{"formula": "CoPtCu4(10-10) slab", "sg": "P-3m1", "case": "13.5 Å slab", "xc": "r²SCAN+rVV10", "remark": "doubtful: it includes the strain energy of another functional's geometry", "surface energy σ [J/m2]": 2.01}
{"formula": "V3W3Ge2(10-10) slab", "sg": "R32", "case": "7.9 Å slab", "xc": "DFT (PBEsol)", "D(E) averaged from about 0.2 eV below to about 0.2 eV above EF [states/eV per atom]": 0.838}
{"formula": "La8GeSe7", "sg": "I4/mmm", "case": "neutral Va_La (site 3 of 3), pure-element reservoirs, 32-atom supercell", "xc": "r2SCAN meta-GGA", "defect formation energy [eV]": 2.72}
{"formula": "MoAlN2", "sg": "P3m1", "xc": "r2SCAN meta-GGA", "a-axis lattice constant [Å]": 2.993, "lattice constant c [Å]": 5.733}
{"formula": "MnFe2PdNi2", "case": "(110)-oriented film, roughly 7 angstroms thick, using the ordered phase's crystallographic axes, outermost manganese atoms replaced by platinum", "xc": "r2SCAN meta-GGA", "total magnetic moment per atom [μ_B/atom]": 1.71}
{"formula": "Fe4RhPd4", "sg": "I4/mmm", "case": "neutral Va_Pd, 27-atom supercell", "xc": "r2SCAN meta-GGA", "average outward movement of the atoms coordinating the defect site [Å]": -0.054, "maximum host-atom displacement [Å]": 0.281}
{"formula": "Ag3PS4", "sg": "Pmn21", "case": "Ge_S (site 2 of 3), 1/16 substitution", "xc": "HSE06 hybrid DFT", "calculated largest energy gap near the Fermi level [eV]": 1.456, "calculated energy gap between occupied and unoccupied states [eV]": 1.456, "measured": "undoped Ag3PS4 (Pmn21): band gap 2.43 eV (powder, diffuse reflectance)"}
{"formula": "CdAs2", "sg": "P41212", "case": "(001) surface, 5.1 Å film", "xc": "r2SCAN meta-GGA", "calculated direct band gap [eV]": 1.713}
{"formula": "Mn3Co", "sg": "P63/mmc", "case": "Ni substituting for Mn, 1 in 18", "xc": "HSE06 hybrid DFT", "D(E) averaged from about 0.4 eV below to about 0.4 eV above EF [states/eV per atom]": 0.575}
{"formula": "CaLaInGa", "sg": "F-43m", "xc": "DFT (PBEsol)", "formation energy from the elements [eV atom⁻¹]": -0.50}
{"formula": "Hf6Sb2As", "case": "(10-10)-oriented film, roughly 13 angstroms thick, using the ordered phase's crystallographic axes, outermost hafnium atoms replaced by titanium", "xc": "HSE06 hybrid DFT", "remark": "doubtful", "E_vac − EF [eV]": 3.86}
{"formula": "Ga2Al2NP3", "sg": "P1", "case": "neutral Va_Ga (next to 4 P), 32-atom supercell", "xc": "r2SCAN meta-GGA", "calculated largest energy gap near the Fermi level [eV]": 0.380, "calculated energy gap between occupied and unoccupied states [eV]": 0.000}
{"formula": "ordered Ba0.875Sr0.125S", "sg": "P-6m2", "xc": "HSE06 hybrid DFT", "formation energy from the elements [eV atom⁻¹]": -2.22}
{"formula": "β′-MoO3", "sg": "P21/c", "case": "Na_Mo (6-fold site), 1/8 substitution", "xc": "DFT (PBEsol)", "remark": "doubtful", "ΔE_sub [eV]": 11.73}
{"formula": "SiP", "sg": "R3m", "case": "two-dimensional crystal, 2-layer", "xc": "HSE06+D3", "calculated energy band gap [eV]": 1.66, "measured": "bulk SiP (Cmc21): band gap 1.71 eV"}
{"formula": "1T-NbS2", "xc": "r²SCAN+rVV10", "V/N [Å^3/atom]": 19.5}
{"formula": "Ta3Cr8Ga", "sg": "P3m1", "case": "Mo substituting for Cr (site 2 of 4), 1 in 24", "xc": "r²SCAN-L", "D(E) averaged from about 0.4 eV below to about 0.4 eV above EF [states/eV per atom]": 0.818}
{"formula": "ZnCrPO5", "sg": "P-1", "case": "Cu_Zn, 1/4 substitution", "xc": "DFT (PBEsol)", "total magnetization of the cell [μ_B]": 1, "max. atomic spin moment ms [μ_B]": 2.356}
{"formula": "HfNi8(100) slab", "sg": "I4/mmm", "case": "7.6 Å slab", "xc": "MS1", "D(E) averaged from about 0.2 eV below to about 0.2 eV above EF [states/eV per atom]": 0.686, "electron spin polarization in an energy window around EF [%]": -59.43, "max. atomic spin moment ms [μ_B]": 0.994}
{"formula": "YFeF6", "sg": "Fm-3m", "xc": "DFT-LDA", "remark": "doubtful", "electron band mass [m_e]": 3.96}
{"formula": "BaIr(11-20) slab", "sg": "R-3m", "case": "4.4 Å slab", "xc": "DFT (PBEsol)", "mean nearest-neighbor separation [Å]": 2.708, "height difference between the highest and lowest nuclei in the film [Å]": 2.107, "minimum atomic pair distance r_min [Å]": 2.385}
{"formula": "ScInCrF6", "sg": "C2", "case": "(100) surface, 8.7 Å film", "xc": "HSE06 hybrid DFT", "electron affinity (EA) [eV]": 2.37}
{"formula": "PtCu8(001) slab", "sg": "I4/mmm", "case": "5.4 Å slab", "xc": "r2SCAN meta-GGA", "mean nearest-neighbor separation [Å]": 2.500, "height difference between the highest and lowest nuclei in the film [Å]": 3.755, "minimum atomic pair distance r_min [Å]": 2.469}
{"formula": "Cu2CdGeS3Se(010) slab", "sg": "Cm", "case": "7.8 Å slab", "xc": "r²SCAN+rVV10", "electron affinity (EA) [eV]": 4.15}
{"formula": "Sr2LaRh4Sb3", "sg": "C222", "case": "Co_Rh (site 1 of 3), 1/12 substitution", "xc": "DFT (PBEsol)", "ΔE_sub [eV]": 0.90}
{"formula": "Ir3Ni7", "sg": "C2/m", "case": "(110) surface, 10.4 Å film", "xc": "r2SCAN meta-GGA", "surface energy σ [J/m2]": 2.71}
{"formula": "pyrochlore Lu2Ti2O7", "sg": "Fd-3m", "xc": "r2SCAN meta-GGA", "median energy of optical transitions [eV]": 7.344}
{"formula": "Nb6PtAg", "sg": "Pm-3", "case": "Au substituting for Pt, 1 in 4", "xc": "r2SCAN meta-GGA", "D(E) averaged from about 0.4 eV below to about 0.4 eV above EF [states/eV per atom]": 1.043}
{"formula": "Sc2ZrPd3(110) slab", "sg": "P4/mmm", "case": "6.8 Å slab", "xc": "r2SCAN meta-GGA", "surface energy σ [J/m2]": 1.31}
{"formula": "In2Al4N5As", "sg": "P3m1", "case": "Er replacing In (site 2 of 2), 1 in 8", "xc": "DFT (PBEsol)", "ΔE_sub [eV]": -2.69}
{"formula": "W2Mo4AlGa", "sg": "Pmmm", "xc": "r2SCAN meta-GGA", "compression modulus [GPa]": 251}
{"formula": "Hf4PtPd", "sg": "P4/mmm", "case": "Al_Pt, 1/4 substitution", "xc": "r2SCAN meta-GGA", "a-axis lattice constant [Å]": 3.253, "lattice constant c [Å]": 11.02, "avg. dopant–NN distance (8 neighbors) [Å]": 2.910, "change in cell volume per atom [%]": 0.877}